When CoAg (P3m1) is calculated with DFT (PBEsol), the magnetic moment is 0.85 μ_B/atom. We ran DFT (PBEsol) on MgSc2S4 (Fd-3m) (on the lattice of MgIn2S4) and found that its calculated E_gap is 1.51 eV. As measured, unstrained MgSc2S4 (Fd-3m) has a band gap of 3.0 eV (powder, 300 K, optical).